First-principles data

* LaAgGa2Al in I-4m2: LAK cell volume per atom 21.5 Å³/atom
* RaSrBiSbO6 in F-43m: r2SCAN cell volume per atom 15.7 Å³/atom
* Pt6ZnSb in P4/mmm: PBEsol cell volume per atom 15.4 Å³/atom
* rhombohedral MgCaPH in R-3m: PBEsol cell volume per atom 18.1 Å³/atom
* B2 AlIr in Pm-3m, at a pressure of 8 GPa: PBEsol cell volume per atom 13.0 Å³/atom
* SrAuBi in I41md: r2SCAN cell volume per atom 31.0 Å³/atom [observed: SrAuBi (P63/mmc): volume = 28.80 Å³/atom (diffraction)]
* tetragonal MnK2FCl4 in P4/mmm: r2SCAN cell volume per atom 25.2 Å³/atom
* Cu3AlTe4 in I-42m, +1% uniaxial strain along [001]: r2SCAN cell volume per atom 26.2 Å³/atom